First-principles data

BiO(NO3) in Aem2, (100) surface; band alignment in G0W0 (on r2SCAN's bands); E_vac − E_VBM at the G0W0 level: 9.67 eV; EA (G0W0, most stable surface): 4.53 eV
Y15RuO16(O2)8 in Cm; DFT-r2SCAN; theoretical density: 5.26 g cm⁻³; energy above the lowest-energy combination of other phases: 92 meV atom⁻¹; cohesive energy (E_coh): 6.34 eV/atom
MgO in F-43m; DFT-r2SCAN; V/N: 11.8 Å3/atom; vs lab value: MgO (Fm-3m): volume = 9.35 Å³/atom (300 K, diffraction)
Sr4GeAs4 in P-43n; r2SCAN+rVV10; V/N: 29.0 Å3/atom
ilmenite NiTiO3; r2SCAN+U; calculated minimum direct band gap: 3.27 eV
CsCu5S3 in Pmma; DFT-r2SCAN; bulk modulus K: 41 GPa
Cu2ZnIn2S5 in Cm, No. 8, neutral missing S atom, under sulfur-rich conditions; DFT-r2SCAN; formation energy E_f: 2.16 eV
Zr27Ti26C54P in P-1, No. 2, without spin polarization; DFT-r2SCAN; theoretical density: 5.82 g cm⁻³; cohesive energy (E_coh): 7.25 eV/atom; electronic density of states at the Fermi level N(E_F): 0.157 per eV per atom
HfRhGa in Pnma, No. 62, (210) slab; DFT-r2SCAN; surface formation energy: 1.60 J m⁻²
MnAl2 in P4/mmm, (001) surface; RPBE (remark: on (001), nearest to Al); dissociative adsorption barrier of gas-phase H2 (RPBE): 0.478 eV; RPBE energy of the H2 dissociation transition state relative to the gas-phase molecule and clean surface: 0.48 eV
B-type Sc2O3; DFT-HSE06; calculated band-gap energy: 5.23 eV; vs lab value: Sc2O3 (bixbyite, Ia-3): band gap = 6.3 eV
Ag3AsS4 in Pmn21, interstitial Li; the study of a defect in DD-RSH-CAM (with r2SCAN's lattice and size correction); DD-RSH-CAM donor transition level below the conduction band minimum: 0.29 eV; DD-RSH-CAM acceptor transition level of the defect relative to the valence band maximum: 1.94 eV; deepest defect level from the nearest band edge (DD-RSH-CAM): 0.29 eV
Fe3AlSi2 in P4/mmm, No. 123; DFT-r2SCAN; formation enthalpy: -0.27 eV/atom
BaSr3Ti4O12 in I4mm, No. 107, (112) slab; DFT-r2SCAN; surface formation energy: 1.22 J m⁻²
BaIn in P63/mmc, No. 194; r2SCAN+rVV10; theoretical density: 4.43 g cm⁻³; energy above the lowest-energy combination of other phases: 144 meV atom⁻¹; cohesive energy (E_coh): 2.89 eV/atom; electronic density of states at the Fermi level N(E_F): 0.34 per eV per atom
Ga3Mo(NO2)4(NO3)16 in P1, No. 1, (010) slab; r2SCAN+rVV10 (remark: perhaps lowered by a distortion); surface formation energy: 0.20 J m⁻²
AlTaO4 in I41md, No. 109, (100) slab; DFT-r2SCAN; surface formation energy: 1.06 J m⁻²
Ce7Ti4O6Se12 in Cm; DFT-r2SCAN; V/N: 21.4 Å3/atom
Al32Ge16SeS15 in P-4, No. 81; r2SCANh; bandgap calculated with spin–orbit coupling (SOC): 1.92 eV; theoretical density: 3.06 g cm⁻³; energy above the lowest-energy combination of other phases: 37 meV atom⁻¹
YMoB4 in Pbam, No. 55, (211) slab; HSE06, as a correction to r2SCAN+rVV10; HSE06 ionization potential: 4.37 eV; HSE06 electron affinity of the most stable surface: 3.84 eV
Ba3CuGa2 in C2/c, No. 15, (010) slab; DFT-r2SCAN; E_vac − E_F: 1.88 eV
Ca3Cu4Sn4 in Immm, No. 71, (015) slab; DFT-r2SCAN; E_vac − E_F: 3.84 eV
ordered InAs0.75P0.25 in Pmm2, No. 25; DFT-HSE06; calculated minimum direct band gap: 0.64 eV; bandgap calculated with spin–orbit coupling (SOC): 0.54 eV
SnSb4Te7 in P-3m1, No. 164; the study of doping limits (r2SCAN+rVV10, against HSE06's band edges); n-type Fermi-level limit below E_C: 0.396 eV; p-type doping limit relative to the valence band maximum: -0.24 eV